Simulation summary

compound	space group	system	method	theoretical electronic band gap [eV]	lab value
YCu$_{2}$SiGe	I4mm, no. 107	-	PBE	0.00	-
Sr$_{2}$SeS	P4/mmm, no. 123	m/n superlattice, m = 3, n = 3	HSE06@PBE	3.21	-
TaNbSeSTe$_{2}$	P3m1, no. 156	m/n superlattice, m = 1, n = 1	rVV10	0.00	-
FeSeS	P2/m, no. 10	m/n superlattice, m = 1, n = 1	PBE	0.42	-
HfSeS	P-3m1	2 + 2 superlattice	HSE06@PBE	0.96	-
Ge2Sb2S5	-	sheet, two layers, turned 180°, S over a deeper S	PBE0@PBE	1.34	-
BiSbS$_{3}$	-	two-dimensional crystal, 180°-twisted bilayer, S-on-S stacking	HSEsol	1.20	-
AlGaN$_{2}$	P3m1, no. 156	m/n superlattice, m = 3, n = 3	PBE0@PBE	4.61	-
In2AlGaN4	Cm	1 + 1 superlattice	LDA	0.86	-
Ga2TeSe	-	sheet, two layers, turned 180°, Se over a hollow	PBE+D3(BJ)	0.91	-
SnPbSeS	P4/mmm, no. 123	-	LDA	0.00	-
Pt$_{2}$CuAl	P4/mmm, no. 123	-	LDA	0.00	-
Ti2V2Si3Pd	Pmmm	-	PBEsol	0.00	-
BiSbTe$_{3}$	-	two-dimensional crystal	r²SCAN+D4	1.08	-
TeO3	R-3c	-	r²SCANh	2.59	optical gap = 3.1 eV (at an unstated temperature, by diffuse reflectance)
PbBr2	-	sheet	rev-vdW-DF2	2.79	-